When Cs3SbI [C2/m] is calculated with G0W0 with spin-orbit coupling, the calculated energy gap is 1.38 eV.
When the (10-10) surface of 2H-CuAlO2 [P63/mmc] is calculated with PET-MAD, the ΔE$_{ads}$ of undissociated NH$_3$ (relaxed and computed with an ML potential) is -0.98 eV.
When the (231) surface of ScAg4 [I4/m] is calculated with r2SCAN, the work function Φ is 4.15 eV.
When LiGa$_3$As$_2$Se$_2$ [No. 115] is calculated with r²SCAN+rVV10, the modulus of rigidity is 29 GPa and the modulus of elasticity is 74 GPa.
When the (114) surface of BaZnAsF [P4/nmm] is calculated with r2SCAN, the surface energy γ is 0.64 J m⁻².
When CsCl-type MgPd [Pm-3m] is calculated with r2SCAN, the V/N is 15.7 A^3/atom. In experiments on it, the volume is 15.19 Å³/atom (diffraction).
When Mo$_{24}$Si$_7$P [No. 204] is calculated with PBEsol, the V/N is 14.3 A^3/atom.
When Ca5Bi3O [I4/mcm] is calculated with r2SCAN, the mass density is 5.45 g cm⁻³, the energy above the convex hull of competing phases is 18 meV atom⁻¹, the atomisation energy per atom is 3.77 eV per atom and the DOS(E$_F$) is 0.32 per eV per atom.
We ran r2SCAN on Zn$_2$GeS$_4$ [No. 82] and found that its mass density is 3.81 g cm⁻³, its energy above the convex hull of competing phases is 19 meV atom⁻¹ and its atomisation energy per atom is 3.38 eV per atom.
We ran vdW-DF3-opt2 on TiTe$_5$ [No. 63] and found that its V/N is 31.2 A^3/atom.
We ran r2SCAN on ReNi [Pm-3m] and found that its formation energy from the elements is 0.35 eV per atom.
We ran r²SCAN+rVV10 on LaTe3 [Cmcm] and found that its modulus of rigidity is 24 GPa and its modulus of elasticity is 61 GPa.
We ran r2SCAN on ordered Ga$_{0.875}$Al$_{0.125}$Bi [No. 216] and found that its bulk modulus K is 43 GPa.
When CrTa$_{11}$N$_{12}$ [No. 155] is calculated with PBEsol, the formation energy from the elements is -1.26 eV per atom.
When NaCl-type calcium telluride is calculated with r²SCAN+rVV10, the magnetic moment is 0.00 Bohr magnetons per atom.
When Cr2Rh3 [I4/mmm] is calculated with r²SCAN+rVV10, the largest site-resolved magnetic moment is 2.68 μB, the magnetisation μ$_{0M}$ is 0.00 T, the absolute DOS spin polarization at E$_F$ is 0.00 % and the min(E$_{non}$-FM) − E$_{FM}$ is -240 meV per magnetic atom.
We ran r2SCAN on the (123) surface of Na2MgGeO4 [I-4] and found that its surface energy γ is 1.14 J m⁻².
We ran r2SCAN on LiGdS$_2$ [No. 166] (remark: the magnetic order is undecided) and found that its largest site-resolved magnetic moment is 6.96 μB, its magnetisation μ$_{0M}$ is 0.97 T and its min(E$_{non}$-FM) − E$_{FM}$ is -2 meV per magnetic atom.
We ran r2SCAN on ZnGa$_2$SnP$_4$ [No. 121] and found that its magnetic moment is 0.00 Bohr magnetons per atom.
When the (112) ordered TiGe$_{0.5}$Si$_{1.5}$ surface [No. 59] is calculated with r2SCAN, the surface energy γ is 1.56 J m⁻².
We ran r²SCAN+rVV10 on Cu2ZnSiSe2S2 [P1] and found that its formation energy from the elements is -0.57 eV per atom.
When Dy$_2$InTe [No. 63] is calculated with r2SCAN, the formation energy from the elements is -1.12 eV per atom.
We ran r²SCAN+rVV10 on Sc$_3$SbS [No. 62] and found that its mass density is 4.65 g cm⁻³, its energy above the convex hull of competing phases is 22 meV atom⁻¹, its atomisation energy per atom is 5.10 eV per atom and its DOS(E$_F$) is 0.50 per eV per atom.
When CaLaMg [No. 129] is calculated with r²SCAN+rVV10, the V/N is 33.9 A^3/atom.
When the (10-1) Pd$_4$AuB surface [No. 12] is calculated with r2SCAN (remark: on (10−1), with the saddle 0.64 eV below the gas), the kinetic barrier to dissociative adsorption of H$_2$S gas with the r2SCAN meta-GGA is 0.00 eV.
We ran r2SCAN on AgScW$_2$O$_8$ [No. 13] and found that its mass density is 7.38 g cm⁻³, its energy above the convex hull of competing phases is 23 meV atom⁻¹ and its atomisation energy per atom is 6.18 eV per atom.
When the (310) W$_2$MnB$_2$ surface [No. 127] is calculated with r2SCAN, the work function Φ is 4.49 eV.
When TaFe$_2$B$_2$ [No. 139] is calculated with r²SCAN+rVV10, the bulk modulus K is 275 GPa.
We ran r²SCAN+rVV10 on V2P [Pnma] and found that its degree of elongation of the equilibrium particle shape is 1.07, its ECS flatness is 1.03, its fraction of the Wulff shape covered by the predominant {hkl} family is 38 %, its mean surface energy of the equilibrium morphology is 2.323 J m⁻², its E$_f$ of a 5 nm nanoparticle is -0.659 eV per atom and its Wadell sphericity of the Wulff polyhedron is 0.94.
We ran r²SCAN+rVV10 on SrMg3Ag2 [P6/mmm] and found that its mass density is 4.37 g cm⁻³, its energy above the convex hull of competing phases is 1 meV atom⁻¹, its atomisation energy per atom is 2.48 eV per atom and its DOS(E$_F$) is 0.44 per eV per atom.
We ran DD-r²SCANH on LiSmSe2 [#141] (remark: 4f levels left out) and found that its calculated energy gap is 2.67 eV.
We ran r2SCAN on Hf$_6$C$_2$N$_3$ [No. 162] and found that its γ (most stable face and termination, N-rich limit) is 1.90 J m⁻² and its WF of the most easily formed facet in its most stable termination at the nitrogen-rich chemical potential limit is 4.05 eV.